DFT results

Task: estimate the GFN1-xTB (tight binding) result for B4N3P (R-3m) (remark: doubtful).
Answer: harmonic average of the effective mass of holes over crystal directions 4.783 m_e

Q: What does PBE+D3(BJ) give for WSeTe (P6₃mc, no. 186) ((0001) plane strained biaxially by +1.5%)?
A: The lowest Γ-point phonon frequency excluding acoustic modes (imaginary reported as negative) is 26.66 cm-1.

Task: estimate the DFT (PBE) result for Li₂TaNbO₆ (R3, no. 146) (applied [0001]–[11̄00] shear of +2.4%).
Answer: strain energy per atom 0.306 meV atom⁻¹ and shear stress 0.347 GPa

Q: What does DFT (PBE) give for Al₃BAs₄ (Cm, no. 8)?
A: The average distance from the As site to the atoms in its nearest-neighbour shell is 2.353 Å.

Q: What does PET-OMAD-S (machine-learned potential) give for TiMoCoAu (P4mm, no. 99) ((001) plane strained biaxially by -0.8%)?
A: The cell volume per atom is 14.3 Å³ per atom.

Task: estimate the MACE-MPA-0 (machine-learned potential) result for ZrOS (F-43m).
Answer: ΔHf -1.85 eV per atom

In the lab, Ge0.3Si0.7 (alloy, Fd-3m) shows a highest zone-centre phonon of 499 cm⁻¹ (film, Raman).
Q: What does PET-MAD-S 1.6 (machine-learned potential) give for ordered Ge₀.₃Si₀.₇ (R3m, no. 160) (remark: without LO-TO splitting)?
A: The highest-frequency Γ mode without LO–TO splitting is 495 cm-1.

Q: What does PBE+D3(BJ) give for TiZrS4 (P3m1) (-1.5% uniaxial strain along [11-20])?
A: The strain energy per atom is 2.080 meV atom⁻¹ and the uniaxial stress (+ tensile, − compressive) is -2.075 GPa.

Q: What does PET-OMat-S (machine-learned potential) give for CoWP (Pnma, no. 62) ((001) plane strained biaxially by +2.4%)?
A: The cell volume per atom is 12.6 Å³ per atom.

Task: estimate the PBE0@PBE result for zinc metasilicate (ZnSiO₃) (R32, no. 155).
Answer: computed Eg (direct) 6.479 eV

Task: estimate the PET-OMat-S (machine-learned potential) result for HfTi3Si4 (Pm) (+0.5% biaxial strain in the (001) plane).
Answer: strain energy per atom 0.644 meV atom⁻¹ and average in-plane stress (tensile positive) 1.321 GPa

Q: What does r2SCAN meta-GGA give for FePdB₂ (Pmc2₁, no. 26)?
A: The computed VBM–CBM gap is 0.00 eV.

Q: What does WC give for IrSi (P63mc)?
A: The D(E) averaged from about 0.2 eV below to about 0.2 eV above EF is 0.514 states/eV per atom and the average Fermi velocity is 5.894 10⁵ m/s.

Q: What does DFT (PBEsol) give for SrAl₂ZrO₆ (P4/mmm, no. 123) (remark: doubtful: it includes the strain energy of another functional's geometry)?
A: The ΔHf is -3.00 eV per atom.

Q: What does DFT (PBE) give for InGa₂N₃ (Imm2, no. 44)?
A: The cell volume per atom is 13.1 Å³ per atom.

Q: What does DFT (PBE) give for Fe₂Cu₂InAl (P6̄m2, no. 187) (at 5 GPa)?
A: The total magnetic moment per atom is 0.73 μ_B/atom.

Task: estimate the DFT (PBEsol) result for a sheet of Bi₅SbTe₉.
Answer: electron affinity (EA) 4.43 eV

Measurements on Cs2AgSbBr6 (Fm-3m) find a = 11.158 Å (single crystal, single-crystal X-ray diffraction).
Q: What does r2SCAN meta-GGA give for Cs2AgSbBr6 double perovskite (Fm-3m)?
A: The ρ is 4.565 g/cm3, the mean nearest-neighbour distance is 3.038 Å, the cell parameter a is 11.24 Å and the average distance from the Cs site to its 12 nearest neighbors is 3.973 Å.

Q: What does DFT (PBEsol) give for InGaAlN₃ (Cm, no. 8)?
A: The conduction-band effective mass is 0.16 m_e.

Q: What does PBEsol+U give for CuGeO₂ (P4/nmm, no. 129) (at 5 GPa)?
A: The D(E) averaged from about 0.2 eV below to about 0.2 eV above EF is 0.278 states/eV per atom.

Q: What does MACE-MPA-0+D3(BJ) (machine-learned potential) give for MgAl₂SiO₆ (P6̄m2, no. 187) (remark: doubtful: the cell is unstable against strain in DFT)?
A: The C11 is 180.2 GPa, the C12 is 332.6 GPa, the C13 is 79.58 GPa, the C33 is 145.4 GPa and the C44 is 80.62 GPa.

Q: What does DFT (PBE) give for ordered Ge₁.₅Si₁.₅N₄ (Imm2, no. 44)?
A: The conduction-band effective mass is 0.38 m_e.

Q: What does PET-MAD-S 1.6 (machine-learned potential) give for Mo₃Ag (P2/m, no. 10)?
A: The Hill shear modulus is 76.13 GPa and the VRH Young's modulus is 202.4 GPa.

Q: What does PET-MAD-S 1.6 (machine-learned potential) give for Si₂Bi₂O (I4/mmm, no. 139) (at 1 GPa)?
A: The cell volume per atom is 29.9 Å³ per atom.

Q: What does PBE+D3(BJ) give for ordered Mg₀.₅Zn₀.₅O (Pmma, no. 51) ((100) plane strained biaxially by +1%) (remark: without LO-TO splitting)?
A: The highest-frequency Γ mode without LO–TO splitting is 523 cm-1.

When Ba2BiTaO6 (R-3) is measured, the band gap is 3.2 eV (film, 40 nm, optical absorption).
Q: What does DFT (PBEsol) give for Ba2BiTaO6 (Amm2)?
A: The computed VBM–CBM gap is 1.08 eV.

Q: What does PET-OMAD-S (machine-learned potential) give for a sheet of MoReS₄?
A: The lowest Γ-point phonon frequency excluding acoustic modes (imaginary reported as negative) is 101.7 cm-1.

Q: What does DFT (PBEsol) give for SrCaRu₂O₆ (I4̄2m, no. 121) (at 4 GPa)?
A: The cell volume per atom is 11.3 Å³ per atom.

Task: estimate the MS2 result for triniobium tin (Nb₃Sn) (Pm3̄m, no. 221).
Answer: D(E) averaged from about 0.2 eV below to about 0.2 eV above EF 0.984 states/eV per atom

Task: estimate the DFT (PBEsol) result for NbReS₄ (P3̄m1, no. 164).
Answer: D(E) averaged from about 0.4 eV below to about 0.4 eV above EF 0.703 states/eV per atom, spin polarization around the Fermi energy 3.50 % and largest local magnetic moment (spin contribution) 0.204 μ_B

Q: What does DFT (PBEsol) give for LaMnSi₂ (Cmcm, no. 63) ((010) plane strained biaxially by +2%)?
A: The distance from manganese to the furthest atom in its first coordination sphere is 2.403 Å and the out-of-plane strain ε⊥ for the (010) orientation is -1.548 %.

Q: What does LAK give for ZrCu (Pm-3m)?
A: The D(E) averaged from about 0.2 eV below to about 0.2 eV above EF is 1.554 states/eV per atom and the average Fermi velocity is 2.551 10⁵ m/s.